Simulation summary

r2SCAN meta-GGA predicts that CdIn₂S₄ [Fd3̄m] has an E_f of -0.81 eV/atom.
rev-vdW-DF2 predicts that TiPt2S5Se [Cm] (+0.75% uniaxial strain along [100]) has a cell volume per atom of 19.3 Å³/atom.
HSE06 hybrid DFT gives GeO₆Sn₃Zn₂ [Cm] a computed band gap of 1.66 eV.
r2SCAN meta-GGA gives BiLiO₆Sc₂ [R3] (-1.5% biaxial strain in the (0001) plane) (remark: doubtful) a CBM effective mass of 0.79 m₀.
r2SCAN+D3(BJ) predicts that C10H8N3O6V [C2] has a cell volume per atom of 9.8 Å³/atom. Measurements on it find a volume of 10.31 Å³/atom (293 K, diffraction).
r2SCAN meta-GGA predicts that BInP₂ [P3m1] has an electronic density of states near the Fermi level (within about 0.2 eV) of 0.099 states/eV per atom.
DFT-LDA gives AsNi₅Pb [P4/mmm] an electronic density of states near the Fermi level (within about 0.2 eV) of 0.668 states/eV per atom.
DFT (PBEsol) predicts that Ag₂CuSe₄Si [I4̄2m] has an E_f of -0.11 eV/atom.
SG4 predicts that Nb₅Ta₄ [P3̄m1] has an E_f of 0.00 eV/atom.
r2SCAN meta-GGA predicts that In4STe5 [C2/m] has an E_f of -0.37 eV/atom.
HLE17 gives XeF4 [I4/m] (at 4 GPa) a computed band gap of 3.51 eV.
r2SCAN meta-GGA gives PuNi3 [Pm-3m] (remark: doubtful) a net magnetization of 1.11 μB/atom.
rev-vdW-DF2 gives 1T-vanadium ditelluride (+0.5% uniaxial strain along [0001]) (remark: doubtful) a spin-orbit-induced magnetic anisotropy energy (positive for an easy axis) of -0.204 meV atom⁻¹ and a uniaxial magnetocrystalline anisotropy constant K_u (positive for easy axis) of -1.320 MJ/m³.
HSEsol predicts that C₂H₆N₁₀S₂ [P1̄] (remark: doubtful) has a directionally averaged hole effective mass (harmonic mean) of 1.499 m₀.
vdW-DF gives Hg₄SeTe₄Zn [I4̄m2] (+1% biaxial strain in the (001) plane) a computed band gap of 0.00 eV.
r2SCAN meta-GGA gives MoOsTa₂ [Fm3̄m] (+3% biaxial strain in the (111) plane) a cell parameter a of 6.463 Å, a ρ of 15.98 g/cm3, an average nearest-neighbor distance of 2.696 Å, a shortest Os–X distance (X in the first shell) of 2.703 Å, a distance from osmium to the furthest atom in its first coordination sphere of 2.830 Å and an out-of-plane strain normal to (111) of -2.377 %.
DFT (PBEsol) gives Ge₂HgS₄Sn [Cmmm] a cell volume per atom of 20.6 Å³/atom.
rev-vdW-DF2 predicts that rock-salt SrO [Fm-3m] has a K_0 of 91 GPa. When it is measured, the bulk modulus is 91.21 GPa (rock salt, single crystal, 298 K, adiabatic, ultrasonic pulse).
r2SCAN meta-GGA predicts that AlSb₂Ti₅Zr [Amm2] has an electronic density of states near the Fermi level (within about 0.2 eV) of 0.436 states/eV per atom.
DFT (PBEsol) predicts that BeSeTeZn [R3m] has a computed band gap of 1.42 eV.
SG4 predicts that HfNi₂Si₂ [I4/mmm] (+1% uniaxial strain along [110]) has an electronic density of states near the Fermi level (within about 0.2 eV) of 0.514 states/eV per atom, an E_strain of 0.735 meV atom⁻¹ and a uniaxial stress σ (positive in tension) of 1.931 GPa.
PET-OMat-S (machine-learned potential) gives Ca3Cd2As4 [C2/m] a K_0 of 43 GPa.
HSE06 hybrid DFT gives Au₂V [Cmcm] (+2.4% biaxial strain in the (010) plane) a computed band gap of 0.00 eV.
rMS-RPBEl predicts that Ni₆Pd₂SbSn₃ [Pmm2] (+1% uniaxial strain along [001], other dimensions held) has an electronic density of states near the Fermi level (within about 0.4 eV) of 0.660 states/eV per atom.